First-principles data

Calculations on I$_6$Pb$_2$Sn in No. 164 (biaxially strained by +3% in the (0001) plane) with rVV10 yield a lowest optical phonon frequency at Γ (imaginary shown as negative) of 16.29 cm^-1.
Calculations on TaNb2CN2 in Immm (+3% biaxial strain in the (001) plane) with DFT-PBEsol yield a distance from tantalum to the furthest atom in its first coordination sphere of 2.265 angstrom and a strain along the (001) plane normal of -2.208 %.
Calculations on a 2D slab of SbScSeTe$_2$ with DFT-PBEsol yield a lowest optical phonon frequency at Γ (imaginary shown as negative) of 53.09 cm^-1.
With GLLB-SC, we obtain for GeSi$_2$ in No. 119 (under uniaxial strain of +1% in the [001] direction) an effective mass of electrons of 0.28 m_0.
With EAM (force field), we obtain for L12 Fe$_3$Ni in No. 221 (under uniaxial strain of -0.5% in the [001] direction) an atomic volume of 10.5 Å³/atom.
Calculations on CdCu$_2$F$_8$Zn in No. 66 with DFT-r2SCAN (remark: doubtful: it includes the strain energy of another functional's geometry) yield a heat of formation of -2.14 eV atom⁻¹.
Calculations on NaBiTi2O6 in R3 with MACE-MPA-0 (machine-learned potential) yield an energy relative to the C2/m phase of -10.83 meV/atom.
With r2SCAN+rVV10, we obtain for HfO$_8$TiW$_2$ in No. 65 (under uniaxial strain of -0.5% in the [001] direction) an electronic DOS in a window of about ±0.4 eV centered on the Fermi energy of 0.377 states/eV per atom.
With DFT-PBEsol, we obtain for Ge2BiSbTe5 in Cm (+1.6% biaxial strain in the (001) plane) a distance from tellurium to the furthest atom in its first coordination sphere of 3.252 angstrom and a strain along the (001) plane normal of -0.746 %.
Calculations on AgAuO in No. 216 with SevenNet-0 (machine-learned potential) yield a heat of formation of 0.33 eV atom⁻¹.
With rev-vdW-DF2, we obtain for C$_3$Mo$_3$Pb$_2$Sn$_2$ in No. 156 an atomic volume of 19.3 Å³/atom.
Calculations on 2H-S$_2$Sn in No. 164 (-3% [11$\bar{2}$0] uniaxial strain, lateral dimensions fixed) with PBE+D3(BJ) yield an ε(0) of 15.5. As measured, unstrained S2Sn (P-3m1) has a static permittivity of 17.8 (in the basal plane).